When Mg2Ni3In2 (space group R3m) is calculated with r2SCAN, the R(450 nm) is 37 %, the R(550 nm) is 46 %, the R(633 nm) is 60 % and the R(650 nm) is 63 %.

We ran r²SCAN shifted to the HSE06 gap on tetragonal zinc(II) oxide (ZnO) (space group I4/m) and found that its ordinary refractive index at 589 nm is 1.89 and its n (E ∥ c, λ = 589 nm) is 1.90. In the lab, ZnO (wurtzite, P63mc) shows a refractive index of 2.02 (single crystal, at 589 nm, in the basal plane, 298 K). In the lab, ZnO (zincite, P63mc) shows a refractive index of 2.029 (at 589 nm, along c).

We ran r2SCAN on LiSi (space group I41/a) and found that its formation energy from the elements is -0.2 eV atom⁻¹. In experiments on it, the formation enthalpy is -36.61 kJ/mol (powder, 298 K).

When Fe3Pt (space group R-3m) is calculated with r2SCAN, the elastic tensor component C11 is 342 GPa, the elastic tensor component C12 is 164 GPa, the elastic tensor component C13 is 98.5 GPa, the elastic tensor component C33 is 378 GPa, the elastic tensor component C44 is 60.4 GPa and the elastic tensor component C14 is -44.0 GPa.